Calculated properties

formula  symmetry  system  theory  remark  result  measured
PtNiAl₂  Fm-3m  -  r²SCAN  -  DOS near E_F (about ±0.2 eV) 0.376 states/eV per atom; mean Fermi velocity ⟨v_F⟩ 8.217 10⁵ m/s; direction-averaged Drude plasma frequency 7.392 eV; directionally averaged resistivity–mean free path product 7.966 10⁻¹⁶ Ω m²  -
fluorite calcium fluoride  -  -  PET-OMAD-S (machine-learned potential)  -  V/N 13.3 Å³/atom  volume = 13.50 Å³/atom (100 K, diffraction)
CuAgB₂S₄  I-4  +2.4% equibiaxial strain in (100)  LDA  -  V/N 14.8 Å³/atom  -
tau-manganese aluminum  -  -0.8% equibiaxial strain in (110)  SevenNet-l3i5 (machine-learned potential)  without LO-TO splitting  highest Γ-point phonon frequency 320 cm-1  -
W₄C₃  R3m  -  HSE06  -  computed VBM–CBM gap 0.00 eV  -
Rb₂AuCl  R-3m  -  r²SCAN  -  E_f -1.23 eV/atom  -
CsRbCaFI₃  Imm2  -  PBEsol  without LO-TO splitting  highest Γ-point phonon frequency 348 cm-1  -
MoAs2  C2/m  +1.5% uniaxial strain along [001]  HSE06  -  DOS near E_F (about ±0.2 eV) 0.142 states/eV per atom; energy difference ΔE with respect to the unstrained lattice 2.888 meV atom⁻¹; uniaxial stress σ (positive in tension) 3.817 GPa  -
ordered KCuSe₀.₅S₀.₅  C2/m  -  r2SCAN+D4  -  directionally averaged hole effective mass (harmonic mean) 0.278 m₀; alloy formation enthalpy from the P63/mmc parent compounds KCuSe and KCuS 2.418 meV atom⁻¹  -
Li2ZnSnSTe3  Cm  -  AM05  doubtful: it includes the strain energy of another functional's geometry  E_f -0.58 eV/atom  -
MgCd₂Te₃  Pm  -  HSE06  -  computed VBM–CBM gap 2.02 eV  -
TiSi₃C₄  P3m1  -  PBEsol  -  elastic Debye temperature θ_D 773.9 K  -